Computed values

At the SCAN level, Ni$_2$Ge [#194] shows a density of states N(E) averaged over approximately E$_F$ ± 0.4 eV of 0.551 states/eV per atom.
At the PBEsol level, Cs2TiBr5I [I4mm] shows a theoretical energy band gap of 1.1 eV.
According to rev-vdW-DF2, the (100) MgHfZn surface [#129] (film thickness 4.8 Å) has a work function Φ of 3.7 eV.
According to r2SCAN, the (010) surface of MgHgS2 [Cm] (7.6 Å film) has an E$_{vac}$ − E$_{VBM}$ of 6.2 eV.
According to r2SCAN, the (110) CuBO$_2$ surface [#122] (film thickness 12.2 Å) has a theoretical lowest direct band-gap energy E$_{dir}$ of 1.384 eV.
At the HSE06 level, a (010) film of Mn$_2$Ir (thickness of about 7 Å, with substitution of the outermost Ir by Pt) shows a density of states N(E) averaged over approximately E$_F$ ± 0.2 eV of 0.444 states/eV per atom, a spin polarization around the Fermi energy of -18.01 % and a max. atomic spin moment m$_s$ of 4.301 Bohr magnetons.
At the PBE0-1/3 level, Pb$_2$Sn$_2$Se$_2$STe [#38] (remark: doubtful: it includes the strain energy of another functional's geometry) shows a Pb$_2$Sn$_2$S$_3$Te–Pb$_2$Sn$_2$Se$_3$Te mixing energy (Amm2 endmembers as reference) of 5.602 meV atom⁻¹.
At the r2SCAN level, a neutral O monovacancy (site 2 of 3) in Ta$_2$O$_5$ [#65] (cell size N$_{atoms}$ = 28) shows a theoretical largest energy gap near the Fermi level of 1.712 eV and a theoretical energy gap between occupied and unoccupied states of 0.969 eV. When undoped Ta2O5 (phase not stated) is measured, the band gap is 4.1 eV (approximate value).
At the HSE06 level, a neutral Sn monovacancy in Ag$_2$SnGeTe$_4$ [#42] (pure-element reservoirs, 32-atom supercell) (remark: doubtful: it includes the strain energy of another functional's geometry) shows an E$_{form}$ of 1.3 eV.
At the HSE06 level, Rb2NiH4 [I4/mmm] shows a theoretical lowest direct band-gap energy E$_{dir}$ of 3.039 eV.
According to r2SCAN, Cl substituting for Se in a sheet of TeSe2 (1 in 24) (remark: doubtful: it includes the strain energy of another functional's geometry) has a substitution energy of -0.2 eV.
At the PBEsol level, the (100) YIr$_2$P$_2$ surface [#129] (film thickness 4.1 Å) shows a surface energy of 1.6 J m-2.
At the LDA level, the (001) Au$_2$Cu surface [#139] (film thickness 22.9 Å) (remark: doubtful: it includes the strain energy of another functional's geometry) shows a surface energy of 1.2 J m-2.
At the HSE06 level, a neutral C interstitial in Ca2Pd3AuSi4 [P-4m2] (30-atom cell) shows a density of states N(E) averaged over approximately E$_F$ ± 0.4 eV of 0.339 states/eV per atom.
At the PBEsol level, a W dopant on a Nb site (site 1 of 2) in Ti$_3$Nb$_2$VN$_6$ [#25] (1 in every 8 substituted) shows a density of states N(E) averaged over approximately E$_F$ ± 0.4 eV of 0.489 states/eV per atom, a spin polarization around the Fermi energy of 1.76 % and a total spin magnetic moment of the cell of 0.286 Bohr magnetons.
According to r2SCAN, CsPbInBr$_4$Cl$_2$ [#5] has a volume per atom of 40 Å³ per atom.
At the r2SCAN level, a Te dopant on an I site (site 1 of 2) in CsRb$_2$YI$_6$ [#146] (1 in every 18 substituted) shows a total spin magnetic moment of the cell of 1 Bohr magnetons and a max. atomic spin moment m$_s$ of 0.585 Bohr magnetons.
According to r2SCAN, CrB-type SrGe has a volume per atom of 29 Å³ per atom. When it is measured, the volume is 28.46 Å³/atom (diffraction).
According to r2SCAN, the (100) Y$_2$InSn$_2$ surface [#127] (film thickness 7.7 Å) has a surface energy of 0.8 J m-2.
According to HSE06, ScGa$_2$CrO$_6$ [#146] has a compression modulus of 214 GPa.
According to r2SCAN, a Ge dopant on an As site in LaAsP [#14] (25% Ge-doped) has a cell length a of 4.129 Å, a length of lattice vector b of 6.775 Å, a unit-cell parameter c of 10.79 Å, an average distance from the impurity site to the 2 nearest atoms of 2.495 Å and a change in cell volume per atom of -0.776 %.
According to HSE12, the (11$\bar{2}$0) InGaTe surface [#156] (film thickness 10.4 Å) has a theoretical energy band gap of 0.0 eV.
According to BEEF-vdW, a Sb dopant on a S site in Zr$_5$S$_2$Se$_8$ [#2] (1 in every 4 substituted) (remark: doubtful: it includes the strain energy of another functional's geometry) has a substitution energy of 2.9 eV.
According to r²SCAN+D3(BJ), Se substituting for Cl in NaO2Cl [C2/c] (1 in 6) has a total spin magnetic moment of the cell of 1 Bohr magnetons and a max. atomic spin moment m$_s$ of 0.171 Bohr magnetons.
At the PBEsol level, a Ge dopant on a Sn site (9-fold site) in Sr$_3$Ga$_2$Sn$_3$ [#11] (1 in every 12 substituted) shows a substitution energy of 0.2 eV.
At the M08-HX level, a neutral Se monovacancy (site 2 of 2) in Cd$_6$SSe$_2$Te$_3$ [#8] (cell size N$_{atoms}$ = 36) shows a theoretical largest energy gap near the Fermi level of 3.887 eV and a theoretical energy gap between occupied and unoccupied states of 3.887 eV.
According to r2SCAN, a Fe dopant on an Ag site in orthorhombic AgCNS [#58] (1 in every 8 substituted) has a total spin magnetic moment of the cell of 3 Bohr magnetons and a max. atomic spin moment m$_s$ of 2.554 Bohr magnetons.
According to HSE06, an Au dopant on a Pt site in PtAg$_3$ [#221] (1 in every 8 substituted) has a density of states N(E) averaged over approximately E$_F$ ± 0.4 eV of 0.209 states/eV per atom.
At the BLYP level, a Li dopant on a W site in α-WO$_3$ [#130] (1 in every 8 substituted) (remark: doubtful: it includes the strain energy of another functional's geometry) shows a substitution energy of 8.1 eV.
At the vdW-DF2 level, a neutral N vacancy (site 3 of 5) in Ga8N7P [Cm] (32-atom cell, from the pure elements) (remark: doubtful: it includes the strain energy of another functional's geometry) shows an E$_{form}$ of 2.5 eV.
According to PBEsol+DMFT, TaMnRuGa [#216] has a largest screened d-shell local moment in the paramagnetic phase of 1.036 Bohr magnetons, a largest instantaneous d-shell magnetic moment of 2.122 Bohr magnetons and an effective mass enhancement of 1.786.
According to r2SCAN, a neutral Pd vacancy (site 1 of 4) in Ti2VPd9 [P4/mmm] (48-atom cell) has a mean radial displacement of the defect's first coordination shell (positive outward) of -0.038 Å and a maximum host-atom displacement Δr$_{max}$ of 0.052 Å.